First-principles data

chalcopyrite CuAlS2 (I-42d), +1.5% biaxial strain in the (110) plane; LMBJ; theoretical Eg (direct) 2.369 eV; vs experiment: unstrained CuAlS2 (chalcopyrite, I-42d): band gap = 3.5 eV (direct)
CdZnSeTe (I212121), at 8 GPa; DD-r2SCANH; theoretical Eg (direct) 2.186 eV
YTiO (No. 129), cell parameters taken from ScTiO; r2SCAN meta-GGA; theoretical energy gap 0.00 eV
FeB-type TiB; SG4; volume per atom 10.4 Å³ per atom; vs experiment: volume = 10.67 Å³/atom (diffraction)
NaLiTa2S4 (P-3m1), -1.5% biaxial strain in the (0001) plane; DD-PBE0; theoretical Eg (direct) 2.021 eV
Hf2SnSSe5 (P3m1); HSE06+D3(BJ); volume per atom 23.7 Å³ per atom
chalcostibite CuSbS2 (No. 62), under an applied pressure of 6 GPa; r2SCAN meta-GGA; softest optical mode frequency at q = 0 (negative if unstable) 27.78 1/cm; mean phonon thermal conductivity κph at a temperature of 300 K 4.399 W/(m K); average lattice thermal conductivity of the isotopically pure crystal at 300 K 4.418 W/(m K); vs experiment: CuSbS2 (Pnma) at ambient pressure: thermal conductivity = 1.5 W/(m K) (300 K)
CuSiO3 (No. 51), (001)-plane biaxial strain: -0.5%; HSE06+D3(BJ) (remark: not the ground state); volume per atom 11.2 Å³ per atom; vs experiment: unstrained CuSiO3 (R-3): volume = 15.50 Å³/atom (diffraction)
AlNb4 (I4/m); PET-MAD-S 1.6 (machine-learned potential); Hill shear modulus 40.53 GPa; Young's modulus (Voigt–Reuss–Hill average) 110.6 GPa; elastic stiffness coefficient c11 190.9 GPa; elastic stiffness coefficient c12 99.25 GPa; elastic stiffness coefficient c13 115.9 GPa; elastic stiffness coefficient c33 180.2 GPa
SrLu2Se4 (Fd-3m); SOGGA; volume per atom 30.0 Å³ per atom
TaAg2 (No. 63); r2SCAN meta-GGA; theoretical energy gap 0.00 eV
K2FeGeTe4 (No. 121), -0.5% [001] uniaxial strain; r2SCAN meta-GGA; volume per atom 32.8 Å³ per atom
Li2CdSnS3Se (Cm); PET-OMat-S+D3(BJ) (machine-learned potential); E_form -0.92 eV per atom
NiSi2 (No. 64); HSE06 hybrid DFT; E_form -0.31 eV per atom; vs experiment: NiSi2 (Fm-3m): formation enthalpy = -87 kJ/mol
Ag2CrInO4 (C2/m); DFT-LDA (remark: not the ground state); maximum atom-resolved spin moment 2.707 μB
FeB-type TiSi (No. 62); PBEsol+DMFT; theoretical energy gap 0.00 eV; vs experiment: band gap = 0 eV (metallic, no gap)
Y2LuF3Br6 (No. 12); SevenNet-l3i5+D3(BJ) (machine-learned potential); E_form -2.79 eV per atom
Cd3ZnSe3Te (No. 8), +0.75% [100] uniaxial strain; HSE06 hybrid DFT; unit-cell parameter a 16.19 Å; unit cell dimension b 4.321 Å; lattice parameter c 7.533 Å; mass density 5.485 g/cm^3; mean nearest-neighbor separation 2.600 Å; shortest Te–X distance (X in the first shell) 2.649 Å
YSc2In3N6 (No. 156); HSE06 hybrid DFT; theoretical Eg (direct) 2.732 eV
ZrSi2-type HfGe2, -2% [001] uniaxial strain; r2SCAN meta-GGA; electronic DOS in a window of about ±0.2 eV centered on the Fermi energy 0.281 states/eV per atom; total energy per atom referenced to zero strain 4.432 meV atom⁻¹; uniaxial stress σ (positive in tension) -3.904 GPa
SbGaO2S (P4mm); DFT (PBEsol) (remark: without LO-TO splitting); highest-frequency Γ mode without LO–TO splitting 525 1/cm
BeO (No. 216); WC; volume per atom 7.0 Å³ per atom; vs experiment: BeO (P63mc): volume = 6.90 Å³/atom (diffraction)
Ta4Au (No. 69), (010)-plane biaxial strain: -1%; EAM (force field) (remark: doubtful: it relaxed to a cell whose proportions differ from the given one's by over 8%; without LO-TO splitting); highest-frequency Γ mode without LO–TO splitting 170 1/cm
CaMnSi2O6 (No. 148), -3% strain along the [11-20] axis, no transverse cell relaxation; DFT (PBEsol); net spin moment 0.50 μB/atom